Simulation summary

In4BAs3Sb2 (R3m), (11-20)-plane biaxial strain: +1.5% | DFT-r2SCAN | cell volume per atom 28.3 Å³ per atom
Ti2WAl2 (C2/m) | DFT-r2SCAN | cell volume per atom 15.9 Å³ per atom
barium iron tantalate (P4/mmm) | mBEEF (remark: not the ground state) | cell volume per atom 13.6 Å³ per atom
TaTi2SiC4 (P3m1), -3% biaxial strain in the (10-10) plane | DFT-HSE06 | cell volume per atom 12.2 Å³ per atom
H4MnAs3NS6 (R3) | DFT-HSE06 | cell volume per atom 18.8 Å³ per atom [expt.: volume 17.63 Å³/atom (93 K, diffraction)]
Cr2Mn (C2/m) | DFT-PBEsol | cell volume per atom 10.9 Å³ per atom
Ba4AsS3 (Pm-3m), (111)-plane biaxial strain: +2.4% | DFT-PBEsol | cell volume per atom 33.3 Å³ per atom
Ni2CdZnSe4 (I-42m) | DFT-PBEsol | cell volume per atom 21.3 Å³ per atom
Ta5WMo6 (Immm) | DFT-PBEsol | cell volume per atom 16.2 Å³ per atom
Hf3Mo2Se9Te (P3m1) | r2SCAN+rVV10 | cell volume per atom 23.7 Å³ per atom
Nb3PtO8 (Cm) | SevenNet-0 (machine-learned potential) | cell volume per atom 14.1 Å³ per atom
beta-indium monoselenide (P6_3/mmc), external pressure of 0.5 GPa | rev-vdW-DF2 | cell volume per atom 29.5 Å³ per atom